[GFN1-xTB (tight binding)] BP (P-6m2, hexagonal), biaxial ε_∥ = -1%, (0001) plane: volume = 16 A^3/atom [experiment: unstrained BP (F-43m): volume 11.68 Å³/atom (diffraction)]
[SevenNet-l3i5 (machine-learned potential)] Ni4Pt2PdCo (Pmmm, orthorhombic): lowest zone-centre optic mode frequency (negative when imaginary) = 80.72 cm-1